Simulation summary

DFT-PBEsol run on orthorhombic TiAu5 (Cmmm) finished: mean atomic volume = 16.8 Å³ per atom
DFT-r2SCAN run on MnRh (Pmma) (remark: not the ground state; doubtful) finished: mean atomic volume = 12.1 Å³ per atom [measured: MnRh (Pm-3m): volume = 14.20 Å³/atom (diffraction)]
DFT-HSE06 run on orthorhombic Ba2La2AsP (Imma) finished: mean atomic volume = 32.9 Å³ per atom
WC run on tetragonal BaRhCoSb2 (I-4m2) finished: mean atomic volume = 23.0 Å³ per atom
HISS run on rhombohedral CaMnF6 (R-3) finished: mean atomic volume = 15.8 Å³ per atom
DFT-PBEsol run on W3Mo2C5 (P-6m2) finished: mean atomic volume = 10.2 Å³ per atom
DFT-r2SCAN run on anhydrite (CaSO4), +1.6% uniaxial strain along [100] finished: mean atomic volume = 12.8 Å³ per atom [measured: unstrained CaSO4 (Cmcm): volume = 12.73 Å³/atom (diffraction)]
rev-vdW-DF2 run on Ta3Mo5 (Cmmm) finished: mean atomic volume = 16.4 Å³ per atom
LAK run on Ta3Pd (Cmmm) finished: mean atomic volume = 18.0 Å³ per atom
DFT-r2SCAN run on ScBiSbInO6 (R3) finished: mean atomic volume = 14.9 Å³ per atom
DFT-HSE06 run on cubic Na3SeO4F (P-43m) finished: mean atomic volume = 14.2 Å³ per atom
SG4 run on rhombohedral SrThI6 (R-3) finished: mean atomic volume = 46.1 Å³ per atom